First-principles data

InB4N5 (I-4); MS-PBEl; effective mass of electrons 0.61 m_e
SiSb4Se7 (No. 164); BEEF-vdW; B_0 18 GPa
TiMo4Al (No. 12), +1.5% [001] uniaxial strain; r2SCAN; average DOS within approximately ±0.2 eV of the Fermi level 0.775 states/eV per atom; total energy per atom referenced to zero strain 2.590 meV per atom; uniaxial stress (+ tensile, − compressive) 3.656 GPa
ordered PbSnMg0.5Cd0.5Te3 (No. 5); r2SCAN; E_f -0.47 eV atom⁻¹
LaCr2Si2 (No. 139); PBEsol; average DOS within approximately ±0.2 eV of the Fermi level 0.502 states/eV per atom; largest atomic spin magnetic moment 2.213 μB
PuOs2 (P63/mmc); PBEsol; V/N 17.3 Å^3/atom [experiment: PuOs2 (Fd-3m): volume = 17.79 Å³/atom (diffraction)]
Sc2Si4O11 (No. 2), uniaxial strain ∥ [100]: +1.6%, transverse dimensions constant; rev-vdW-DF2 (remark: doubtful); hole conductivity effective mass (directional harmonic mean) 5.960 m_e
MgWSe4 (No. 13); r2SCAN; E_f -0.54 eV atom⁻¹
Ti2Mo2Ru (No. 139); mBEEF; calculated band-gap energy 0.00 eV
CaMgSn2Al (No. 119), same cell size and shape as CaMgGa2Al; r2SCAN; average DOS within approximately ±0.2 eV of the Fermi level 0.373 states/eV per atom
Pt3Ga2 (P-3m1); PBEsol; V/N 16.6 Å^3/atom
ReFe2Si3 (Cmmm); PBEsol; density 7.529 g/cm³; mean distance to the closest neighbouring atom 2.393 Å; unit-cell parameter a 4.868 Å; unit-cell parameter b 8.967 Å; c lattice constant 3.862 Å; avg. NN distance at the Re site (10 neighbors) 2.509 Å